Computed values

[r2SCAN+SOC] Ga1 Mg1 Pd2 in #225: density of states within about 0.2 eV of the Fermi level = 0.377 states/eV per atom
[DFT-PBEsol] ZrAlMoN3 in I4mm: density of states within about 0.2 eV of the Fermi level = 0.416 states/eV per atom
[PET-OMAD-S (machine-learned potential)] Bi3 Lu1 Mo4 N12 in #5: bulk modulus = 79 GPa
[DFT-PBEsol] Mn7 Pt1 in #123 (remark: not the ground state; doubtful): formation energy = -0.02 eV per atom
[DFT (LDA)] KCoO2 in R-3m: mean electron effective mass = 1.25 electron masses
[DFT-HSE06] O2 Rb1 Sm1 in #166, uniaxial strain ε = +0.75% along [0001]: largest spin moment on one atom = 5.004 μB
[TASK] Bi1 Cs1 H1 in #12: mean electron effective mass = 0.70 electron masses
[DFT (LDA)] Br1 F1 O2 in #9: calculated smallest direct gap = 3.103 eV
[DFT-PBEsol] Co4NiCu5 in Cm: lattice constant a = 9.156 Å, lattice constant b = 2.450 Å, lattice constant c = 9.695 Å, density = 9.355 g/cm³, mean distance to the nearest neighbour = 2.425 Å, β of the conventional cell = 92.49 °
[optB88-vdW+SOC] Ni3 Pd1 S4 in #215: density of states within about 0.2 eV of the Fermi level = 0.908 states/eV per atom
[r2SCAN+SOC] ordered RuSi0.5Ge0.5 in #4: volume = 13.7 Å³ per atom
[PET-OMAD-S (machine-learned potential)] Bi1 Br6 Ca1 Cs1 in #163: formation energy = -1.57 eV per atom
[r2SCAN+rVV10] S1 Sb2 Te2 in #166: lattice constant a = 4.160 Å, lattice constant c = 29.97 Å, density = 5.888 g/cm³, mean distance to the nearest neighbour = 2.940 Å [measured: a = 4.168, c = 29.483 Å]
[DFT-r2SCAN] Cr1 Nb1 O3 in #167 (remark: doubtful: two programs disagree under PBEsol): reflectance at 589 nm = 40.10 %, extinction coefficient at 589 nm = 1.724
[DFT-HSE06] Cl1 Cr2 I1 Te2 in #25, keeping the Cr2Se2ClI lattice: net magnetic moment = 1.01 μB per atom
[WC] CsCl-type CoSi in Pm-3m, -3% biaxial strain in the (001) plane: density of states within about 0.2 eV of the Fermi level = 0.539 states/eV per atom, mean Fermi velocity = 3.905 10⁵ m/s, spin polarisation near the Fermi level = -11.64 %, largest spin moment on one atom = 0.461 μB, mean in-plane stress, positive in tension = -0.306 GPa
[r2SCAN+rVV10] Cs1 Ge2 H6 K1 in #6: mean electron effective mass = 0.67 electron masses
[DFT-PBEsol] ramsdellite TiO2 in Pnma, +1% biaxial strain in the (100) plane: volume = 11.4 Å³ per atom [measured: unstrained TiO2 (Pnma): volume = 11.43 Å³/atom (diffraction)]
[DFT (LDA)] Au2 Bi1 In2 in #156, keeping the Au2In2Sb lattice: density of states within about 0.2 eV of the Fermi level = 0.406 states/eV per atom
[DFT-r2SCAN] NiAs-type MgS in P63/mmc: transverse speed of sound in a polycrystal = 4.309 km/s, elastic Debye temperature = 547.4 K
[SOGGA] Ag1 Au5 Sb4 Sn4 in #2, under 2 GPa: calculated band gap = 0.00 eV
[rMS-RPBEl] C2 Cr3 N5 Zr4 in #160: density of states within about 0.4 eV of the Fermi level = 0.333 states/eV per atom, spin polarisation near the Fermi level = 23.40 %, largest spin moment on one atom = 2.616 μB
[r2SCAN+D3(BJ)] Nb1 S1 Se1 in #164, P-3m1 configuration, 38% heteroatomic pairs: formation energy = -1.10 eV per atom
[DFT-PBEsol] Al5 Au1 Mo1 Ta1 in #25: density of states within about 0.2 eV of the Fermi level = 0.307 states/eV per atom, shear modulus (Hill average) = 92.48 GPa, Young's modulus (Hill average) = 230.7 GPa, Poisson's ratio (Hill average) = 0.247, longitudinal speed of sound in a polycrystal = 5.795 km/s, transverse speed of sound in a polycrystal = 3.359 km/s
[MACE-MPA-0 (machine-learned potential)] Pb7Se3Te4 in R-3m, R-3m order with 14% unlike pairs: volume = 33.1 Å³ per atom
[DFT-HSE06] SrAg2SeTe in P3m1, +1.5% biaxial strain in the (10-10) plane: calculated band gap = 1.11 eV
[DFT-PBEsol] Cs1 Fe1 Sb1 in #129, under 4 GPa: density = 6.742 g/cm³, mean distance to the nearest neighbour = 2.832 Å, shortest distance from Cs to its first shell of neighbours = 3.471 Å, longest distance from Cs to its first shell of neighbours = 3.471 Å, change in volume = -30.14 %
[DFT-PBEsol] Ca1 Nb1 O6 V1 in #8: onset of strong absorption (10 per μm) = 2.760 eV, refractive index at 589 nm = 2.622, extinction coefficient at 589 nm = 0.000, refractive index at 193 nm = 1.897
[DFT-PBEsol] Cl2 H8 N4 Zn1 in #12: median energy of the optical transitions = 9.630 eV
[DFT-HSE06] Ag3 As1 Cd2 O6 in #12: calculated band gap = 1.37 eV
[Hartree-Fock] Na4Y2ScInS8 in C2/m, +2% biaxial strain in the (100) plane: calculated smallest direct gap = 8.588 eV
[HSE06+D3] C4H12I4N2 in #2: lattice constant a = 6.466 Å, lattice constant b = 7.577 Å, lattice constant c = 8.217 Å, density = 3.021 g/cm³, mean distance to the nearest neighbour = 1.361 Å, shortest distance from C to its first shell of neighbours = 1.088 Å [measured: a = 6.515, b = 7.495, c = 8.13 Å (single crystal, 295 K, single-crystal X-ray diffraction, on the paper's own axes)]